crystal  symmetry  case  theory  remark  result  measured
trigonal Se  P3121  +1% uniaxial strain along [0001]  HSE06+D3(BJ)  -  cell volume per atom 25.1 Å3/atom  unstrained Se (P3121): volume 27.26 Å³/atom (diffraction)
MgHg4S3Te2  R3m  -  GGA-PBEsol  without LO-TO splitting  maximum zone-center phonon frequency (no LO-TO splitting) 281 cm-1  -
FeB-type TiSi  Pnma  biaxially strained by +1% in the (001) plane, cell otherwise fixed  HSE  -  electronic DOS in a window of about ±0.2 eV centered on the Fermi energy 0.186 states/eV per atom; E(ε) − E(0) 3.509 meV per atom; avg. in-plane stress (+ = tension) 3.697 GPa  -
Ti3ReNi2  P4/mmm  +1.5% axial strain in the [100] direction  HSE  without LO-TO splitting  maximum zone-center phonon frequency (no LO-TO splitting) 338 cm-1  -
Ba2SrSc4O9  R-3m  -  LDA  doubtful: the cell and its end members may not have kept one structure  enthalpy of mixing ΔH_mix from the R-3m end members Ba3Sc4O9 and Sr3Sc4O9 14.55 meV per atom  -
CaZn2Al2  P4/nmm  -  GGA-PBEsol  without LO-TO splitting  maximum zone-center phonon frequency (no LO-TO splitting) 321 cm-1  -
HfVBr6  P-31m  -  PET-OMat-S+D3(BJ) (machine-learned potential)  -  B0 14 GPa  -
Ti3WC2As2  P3m1  -  GGA-PBEsol  doubtful  phonon-limited basal-plane resistivity at 300 K 32.14 micro-ohm cm; 300 K lattice-scattering resistivity along c 30.02 micro-ohm cm; dimensionless electron–phonon coupling λel-ph 0.140; electron mean free path λ (300 K) 13.77 nm  -
Al2Si2TeS  P2/m  -  rVV10  -  E_form -0.47 eV atom⁻¹  -
Sn4SSe2Te  C2/m  -  optB88-vdW  -  calculated E_gap 0.00 eV  -
GeClI  Pnma  -  evGW0@PBEsol  -  calculated E_gap 3.65 eV  -
Hf3VP4  P3m1  -  HISS  -  magnetic moment 0.27 μB per atom  -